orthorhombic AlBAs2 (I2_12_12_1, orthorhombic), neutral B on the As site (B_As) (site 1 of 3), 32 atoms per supercell / DFT-r2SCAN / average outward movement of the atoms coordinating the defect site: -0.231 angstrom / largest host-atom relaxation distance: 0.376 angstrom
orthorhombic CoFe3 (Cmmm, orthorhombic) / DFT-PBE / magnetic moment: 2.31 μ_B/atom; vs measured: Fe0.75Co0.25 (alloy, Im-3m): saturation moment per atom 2.45 μB (magnetization)
orthorhombic Mo3WN2 (010) (Imm2, orthorhombic), 6.4 Å thin film / DFT-PBE / avg. NN distance rNN: 2.081 angstrom / film thickness (nucleus to nucleus): 4.550 angstrom / shortest nearest-neighbor distance: 2.012 angstrom
CdBiS2Br (C2/m), (010) surface, 8.0 Å film / DFT-PBEsol / CBM depth below vacuum: 4.28 eV
monoclinic SnSi4Ge4C (Cm, monoclinic) / DFT-r2SCAN (remark: doubtful: it includes the strain energy of another functional's geometry) / heat of formation: 0.20 eV atom⁻¹
trigonal ScGe2SbTe5 (P3m1, trigonal), Ga at the Ge position (Ga_Ge) (site 2 of 2), substituted fraction x = 1/8 / rVV10 / lattice parameter a: 4.278 angstrom / unit cell dimension c: 17.34 angstrom / mean distance between the dopant and its 6 nearest neighbours: 3.080 angstrom / lattice volume change on a per-atom basis: 0.010 %
monoclinic In2SeS (C2/m, monoclinic), sheet, layer number N = 1 / MACE-MPA-0 (machine-learned potential) (remark: doubtful: it includes the strain energy of another functional's geometry) / heat of formation: -0.48 eV atom⁻¹
zinc-blende ZnTe, Sb at the Te position (Sb_Te), substituted fraction x = 1/16 / DFT-PBEsol (remark: doubtful) / ΔE_sub: 1.42 eV
hexagonal Mn2P (P-62m, hexagonal) / DFT (LDA) / density of states N(E) averaged over approximately EF ± 0.4 eV: 0.985 states/eV per atom / spin polarization around the Fermi energy: 18.49 % / largest local magnetic moment (spin contribution): 2.440 μ_B; vs measured: ordered moment 0.02 μB (hexagonal, for Mn, 4.2 K, Mn I site)
HfTiO4 (P21212), (010) surface, 5.1 Å film / RPBE (remark: doubtful: it includes the strain energy of another functional's geometry) / E_surf: 0.91 J m⁻²
orthorhombic AlInN2 (Pmn2_1, orthorhombic) / PET-MAD-S 1.6 (machine-learned potential) / average volume per atom: 12.7 Å³ per atom
monoclinic NiFeB2 (010) (P2_1/m, monoclinic), 7.5 Å thin film / DFT (LDA) (remark: doubtful: it includes the strain energy of another functional's geometry) / E_surf: 3.55 J m⁻²
TaWS4 (P-6m2), Sb substituting for S (next to 3 W), 25% Sb / r2SCAN+D3(BJ) / density of states N(E) averaged over approximately EF ± 0.4 eV: 0.624 states/eV per atom
manganosite (MnO), (001) surface, 17.4 Å thin film / DFT-PBEsol (remark: not the ground state) / E_surf: 0.63 J m⁻²
tetragonal Al3Zr (100), 10.0 Å thin film / DFT-PBEsol / density of states N(E) averaged over approximately EF ± 0.2 eV: 0.431 states/eV per atom
tetragonal Al3Ag2Ni (110) (P4/mmm, tetragonal), 8.4 Å thin film / DFT-r2SCAN (remark: doubtful: it includes the strain energy of another functional's geometry) / E_surf: 1.17 J m⁻²
Ni2AsI (P-6m2), (11-20) surface, 7.5 Å film / DFT-PBEsol / WF: 4.69 eV
orthorhombic SnGeSi (100) (Ima2, orthorhombic), slab thickness 4.1 Å, H-passivated / DFT-PBE / calculated minimum direct band gap: 1.852 eV
MgCd3S2Se2 (P3m1) / DFT-PBEsol / lattice parameter a: 4.198 angstrom / unit cell dimension c: 13.62 angstrom
Ga2PAs (P3m1), Sn substituting for P, 1 in 9 / DFT-PBE / lattice parameter a: 3.993 angstrom / unit cell dimension c: 6.578 angstrom / mean distance between the dopant and its 4 nearest neighbours: 2.583 angstrom / lattice volume change on a per-atom basis: 2.119 %
Bi3Sb3Se4Te5, sheet / HSE06@PBE (remark: doubtful) / CBM depth below vacuum: 4.11 eV
antifluorite Mg2Ge (Fm-3m), (111) surface, 14.7 Å film / DFT-r2SCAN / CBM depth below vacuum: 2.60 eV
zinc-blende GaP (F-43m), (110) surface, 7.7 Å film / DFT (LDA) / CBM depth below vacuum: 4.38 eV; vs measured: electron affinity 3.45 eV (single crystal, (110) face, cleaved surface, approximate preliminary value, photoemission)
LiInSe2 (Pna21), (010) surface, 12.6 Å film / rev-vdW-DF2 / E_vac − E_VBM: 6.16 eV